Simulation summary

Calculations on ordered W₀.₇₅Mo₀.₂₅ [P2/m] ((100) plane strained biaxially by -2.4%, remaining dimensions unchanged) with PET-OMAD-S (machine-learned potential) yield an energy relative to the unstrained cell of 38.87 meV/atom and a mean in-plane stress, positive in tension of -17.58 GPa.
Calculations on ordered HfS₀.₅Se₁.₅ [P3m1] (+2.4% strain along [112̄0], no Poisson relaxation) with LDA yield a calculated band gap of 0.27 eV. As measured, unstrained HfS0.5Se1.5 (alloy, P-3m1) has a band gap of 1.35 eV (300 K, optical absorption edge).
With PET-OMat-S (machine-learned potential), we obtain for the zirconium titanium vanadium nitride Zr₂Ti₂VN₅ [R3m] a volume of 10.5 Å³ per atom.
Calculations on ordered Sc₀.₆In₀.₂Ga₀.₂N [Cm] (+1.2% biaxial strain parallel to (001)) with PBEsol yield a calculated smallest direct gap of 1.359 eV.
Calculations on the yttrium tantalum oxide Y₃TaO₇ [Cmme] with SevenNet-0 (machine-learned potential) yield an energy relative to the C2221 structure of 255.0 meV/atom.
Calculations on the Mg-Mn-Ga compound Mg₅Mn₁₂Ga₁₂ [I4̄3m] with PBE yield a net moment of 1.28 μB per atom.
With PET-OMAD-S (machine-learned potential), we obtain for ordered Sn₀.₂₅Ge₀.₁₂₅Si₀.₆₂₅ [Pmm2] a volume of 23.5 Å³ per atom.
With Buckingham (force field), we obtain for TiO₂(B) [C2/m] (-1% uniaxial deformation along [010]) a volume of 11.9 Å³ per atom. As measured, unstrained TiO2 (P42/mnm) has a volume of 10.41 Å³/atom (diffraction).
With PBEsol, we obtain for the hafnium zirconium tungsten carbide HfZr₃WC₅ [R3m] (-3% uniaxial deformation along [112̄0]) a mean transverse strain of 0.679 %.
With PBE, we obtain for Nb₆AsP₅ [Cm] an energy of formation of -0.98 eV per atom.
Calculations on the Gd-Ir-Ga compound Gd₂Ir₃Ga₉ [Cmcm] with PBE+U yield a net moment of 0.00 μB per atom.
With WC, we obtain for the scandium gold germanide ScAuGe [P4₂/mmc] a density of states within about 0.4 eV of the Fermi level of 0.681 states/eV per atom.
With PBE+U, we obtain for Fe3Al2VO8 [C2/m] a largest spin moment on one atom of 3.740 μB.
Calculations on the titanium tantalum niobium nitride TiTaNb₅N₇ [I4mm] (at 4 gigapascals) with PBE yield a lattice constant a of 3.079 Å, a lattice constant c of 31.02 Å, a density of 8.935 g/cm³, a mean distance to the nearest neighbour of 2.159 Å, a shortest distance from Ti to its first shell of neighbours of 2.056 Å and a longest distance from Ti to its first shell of neighbours of 2.177 Å.
With PBE+U, we obtain for the thallium chromium tantalum oxide TlCr₃TaO₉ [P6̄c2] an energy of formation of -2.17 eV per atom.
With r2SCAN, we obtain for ordered PtS₀.₇₅Se₁.₂₅ [P3m1] a density of states within about 0.4 eV of the Fermi level of 0.166 states/eV per atom.
Calculations on CaCoCr3O8 [R-3m] with PBE+U yield a lattice constant a of 5.813 Å and a lattice constant c of 16.74 Å.
With PBEsol, we obtain for tetragonal BaO2 [I4/mmm] (+1.6% biaxial strain in the (100) plane, other dimensions held) (remark: without LO-TO splitting) a top optical phonon of 908 cm⁻¹. Measurements on unstrained BaO2 (I4/mmm) find a highest zone-centre phonon of 843 cm⁻¹ (powder, Raman).
With LDA, we obtain for the Ti-Ru-Rh-Al compound Ti₂Ru₄RhAl₃ [P4mm] (-2.25% biaxial strain parallel to (110)) a density of states within about 0.2 eV of the Fermi level of 0.468 states/eV per atom.
With PBEsol, we obtain for HfSn2SiO8 [Pmmm] a mean electron mass of 0.28 electron masses.
With HSE06@PBE, we obtain for ordered Cd₀.₅Zn₀.₅SnO₂ [P4mm] (at 1.5 gigapascals) a calculated band gap of 1.55 eV.
Calculations on Ti₃Co₃GeSi₂ [P6̄2m] with revTPSS yield a density of states within about 0.2 eV of the Fermi level of 0.755 states/eV per atom.
Calculations on wurtzite ZnSe with PET-OMat-S+D3(BJ) (machine-learned potential) yield a volume of 22.7 Å³ per atom. In experiments on it, the volume is 22.39 Å³/atom (diffraction).
With r2SCAN+rVV10, we obtain for the tin tungsten telluride SnWTe₄ [P6̄m2] (-1.5% biaxial strain parallel to (0001)) a density of states within about 0.2 eV of the Fermi level of 0.382 states/eV per atom.
With LDA, we obtain for rock-salt SnS a shear modulus (Hill average) of 37.35 GPa, a Young's modulus (Hill average) of 93.78 GPa, an energy relative to the Pnma structure of 36.97 meV/atom, a Poisson's ratio (Hill average) of 0.255, a longitudinal speed of sound in a polycrystal of 4.581 km/s and a transverse speed of sound in a polycrystal of 2.626 km/s. As measured, SnS (Pnma) has a shear modulus of 23.11 GPa (polycrystal, 97% dense, ultrasonic speeds), a Young's modulus of 39.6 GPa (ultrasonic pulse echo), a Poisson's ratio of 0.251 (polycrystal, 97% dense, ultrasonic longitudinal and transverse speeds), a longitudinal speed of sound of 3715 m/s, or 3.715 km/s (ultrasonic pulse echo) and a transverse speed of sound of 1701 m/s (ultrasonic pulse echo).
With CHGNet 0.3.0 (machine-learned potential), we obtain for CdZn₂S₂Se [I4̄m2] (+2% uniaxial deformation along [100]) an energy relative to the unstrained cell of 1.307 meV/atom and a uniaxial stress, positive in tension of 0.867 GPa.
With r2SCAN, we obtain for B2 ScIr a calculated band gap of 0.00 eV.
With HSE06, we obtain for Li3TaO4 [I4/mmm] a calculated band gap of 3.00 eV. In experiments on Li3TaO4 (alloy, Fm-3m), the band gap is 4.65 eV.
Calculations on Sr₆CN₂Se [P4/mmm] with r2SCAN yield a mean electron mass of 0.10 electron masses.
Calculations on the Ag-Pd-Sn compound Ag₂PdSn [Pm] (+0.8% uniaxial deformation along [100]) with PBE yield a density of states within about 0.2 eV of the Fermi level of 0.377 states/eV per atom, an energy relative to the unstrained cell of 0.171 meV/atom and a uniaxial stress, positive in tension of 0.408 GPa.
Calculations on the Ag-Pt-Au compound AgPt₃Au₂ [C2] with SevenNet-0 (machine-learned potential) yield a volume of 16.8 Å³ per atom.
Calculations on 1T-HfSe₂ [P3̄m1] (applied [112̄0]–[0001] shear of +3.6%) with PBE+D3(BJ) yield a mean distance to the nearest neighbour of 2.666 Å, a shortest distance from Se to its first shell of neighbours of 2.666 Å and a longest distance from Se to its first shell of neighbours of 2.671 Å.